DFT results

[PBEsol+U] TiO2 (titanium dioxide) (P4_2/nmc, No. 137): atomic volume = 9.7 Å³/atom; vs experiment: TiO2 (P42/mnm): volume = 10.40 Å³/atom (diffraction)
[PBE] KRbSeBr6 (I-4m2, No. 119): atomic volume = 34.7 Å³/atom
[PBEsol] Au (gold): atomic volume = 17.3 Å³/atom; vs experiment: volume = 16.96 Å³/atom (diffraction)
[MACE-MPA-0 (machine-learned potential)] LuScAl2O6 (P-3m1): atomic volume = 11.0 Å³/atom
[SevenNet-0+D3(BJ) (machine-learned potential)] BiSbSeTe2 (R3m, No. 160): atomic volume = 30.9 Å³/atom
[PBEsol] Cd5S4Te (R3m, No. 160): atomic volume = 26.5 Å³/atom
[PBE] Ca3Cu2O4Cl2 (I4/mmm, No. 139): atomic volume = 14.9 Å³/atom
[PET-OMAD-S (machine-learned potential)] PbBr2 (P42/mnm): atomic volume = 37.5 Å³/atom; vs experiment: PbBr2 (Pnma): volume = 30.34 Å³/atom (diffraction)
[PBEsol] magnesium scandium gallium oxide MgScGaO4 (R3m, No. 160): atomic volume = 11.2 Å³/atom
[PET-OMAD-S (machine-learned potential)] ScPdZnAl (F-43m): atomic volume = 15.7 Å³/atom
[PBE] Nb2AlC MAX phase: atomic volume = 14.7 Å³/atom
[PBE] tetragonal thallium indium diselenide (I4/mcm, No. 140): atomic volume = 30.1 Å³/atom; vs experiment: volume = 27.90 Å³/atom (diffraction)
[PBEsol] SnSi3O8 (C2, No. 5): atomic volume = 15.6 Å³/atom
[r2SCAN] Li2O (lithium oxide) (Fm-3m, No. 225): atomic volume = 8.2 Å³/atom; vs experiment: volume = 8.23 Å³/atom (diffraction)
[PBEsol] Sn2P2IBr (Cm, No. 8): atomic volume = 28.6 Å³/atom
[CHGNet 0.3.0 (machine-learned potential)] GaN (gallium nitride): atomic volume = 11.7 Å³/atom; vs experiment: volume = 11.52 Å³/atom (diffraction)